We ran MACE-MPA-0 (a learned potential that was trained on PBE), at its own relaxed structure and not DFT's on fluorite-type cobalt disilicide and found that its volume per atom is 13.0 Å³ per atom. Experimentally, it has a volume of 12.87 Å³/atom (diffraction).

When tetraberyllium boride (Be$_{4}$B) [P4/nmm] is calculated with AM05, the volume per atom is 7.8 Å³ per atom. Experimentally, it has a volume of 8.00 Å³/atom (diffraction).

When beryllium (Be) [P6$_{3}$/mmc] is calculated with rVV10, the volume per atom is 7.8 Å³ per atom. When it is measured, the volume is 8.11 Å³/atom (diffraction).

When magnetite (Fe3O4) [Fd-3m] is calculated with r2SCAN meta-GGA, the volume per atom is 10.4 Å³ per atom. When it is measured, the volume is 10.54 Å³/atom (12 K, diffraction).

When LiH [Fm-3m] (on the r2SCAN structure) is calculated with AFQMC (remark: in a supercell of 32 atoms, carried to the infinite crystal by the RPA), the volume per atom is 8.1 Å³ per atom. Experimentally, LiH (Fm-3m) has a volume of 8.16 Å³/atom (diffraction).

When RTP (rubidium titanyl phosphate) is calculated with r2SCANh, the volume per atom is 13.8 Å³ per atom. In experiments on it, the volume is 13.91 Å³/atom (293 K, diffraction).

We ran BLYP on cubic perovskite KMnF3 [Pm-3m] and found that its volume per atom is 15.8 Å³ per atom. When it is measured, the volume is 14.66 Å³/atom (190 K, diffraction).

We ran vdW-DF3-opt2 on fluorite-type praseodymium dihydride and found that its volume per atom is 14.1 Å³ per atom. Experiment gives it a volume of 13.99 Å³/atom (diffraction).

When γ-silver(I) tungstate is calculated with MS2, the volume per atom is 14.5 Å³ per atom.

We ran RPBE on Ge1 In2 Na2 Se6 [Cc] and found that its volume per atom is 32.6 Å³ per atom. In the lab, it shows a volume of 28.33 Å³/atom (293 K, diffraction).

We ran AFQMC on diamond cubic Si [Fd-3m] (on the r2SCAN structure) (remark: in a supercell of 8 atoms, carried to the infinite crystal by the RPA) and found that its volume per atom is 20.1 Å³ per atom. As measured, it has a volume of 20.02 Å³/atom (300 K, diffraction).

We ran revPBE on pyrite-type SiAs2 [Pa-3] and found that its volume per atom is 19.2 Å³ per atom. When it is measured, the volume is 18.21 Å³/atom (diffraction).

We ran vdW-DF-cx on Nb [Im-3m] and found that its volume per atom is 17.6 Å³ per atom. In the lab, it shows a volume of 18.07 Å³/atom (diffraction).

We ran vdW-DF-cx on weissbergite (thallium antimony sulfide) and found that its volume per atom is 25.9 Å³ per atom. Experiment gives it a volume of 26.66 Å³/atom (diffraction).

We ran LAK on cadmium telluromolybdate (CdMoTeO$_{6}$) [P$\bar{4}$2$_{1}$m] and found that its volume per atom is 14.5 Å³ per atom. Measurements on CdMoTeO6 (P-421m) find a volume of 14.07 Å³/atom (293 K, diffraction).

When rocksalt barium telluride [Fm$\bar{3}$m] is calculated with r2SCAN+D3, the volume per atom is 43.2 Å³ per atom. In the lab, BaTe (Fm-3m) shows a volume of 42.62 Å³/atom (diffraction).

When Cd1 Cu3 O12 Ti4 [Im$\bar{3}$] is calculated with r2SCAN meta-GGA, the volume per atom is 10.1 Å³ per atom. Experiment gives Cd1 Cu3 O12 Ti4 (Im-3) a volume of 10.09 Å³/atom (diffraction).

We ran B3LYP on merenskyite (palladium ditelluride) and found that its volume per atom is 27.9 Å³ per atom. Experimentally, PdTe2 (P-3m1) has a volume of 23.90 Å³/atom (113 K, diffraction).

We ran HSE06+D3 on Ge1 Ir1 [Pnma] and found that its volume per atom is 14.7 Å³ per atom. In experiments on Ge1 Ir1 (Pnma), the volume is 15.37 Å³/atom (diffraction).

We ran AM05 on K3B6O10Cl [R3m] and found that its volume per atom is 13.3 Å³ per atom. In the lab, it shows a volume of 12.91 Å³/atom (293 K, diffraction).

When Ba1 Co1 F4 [Cmc2$_{1}$] is calculated with DFT (PBE), the volume per atom is 15.5 Å³ per atom. When Ba1 Co1 F4 (Cmc21) is measured, the volume is 15.02 Å³/atom (diffraction).

We ran r2SCAN meta-GGA on β-AgI [P63mc] and found that its volume per atom is 35.8 Å³ per atom. When it is measured, the volume is 34.03 Å³/atom (diffraction).

When zincblende cadmium selenide is calculated with DFT (PBEsol), the volume per atom is 28.1 Å³ per atom. When CdSe (P63mc) is measured, the volume is 28.05 Å³/atom (diffraction).

We ran r2SCAN+D4 on B2 ScAg [Pm$\bar{3}$m] and found that its volume per atom is 19.7 Å³ per atom. In experiments on it, the volume is 19.86 Å³/atom (diffraction).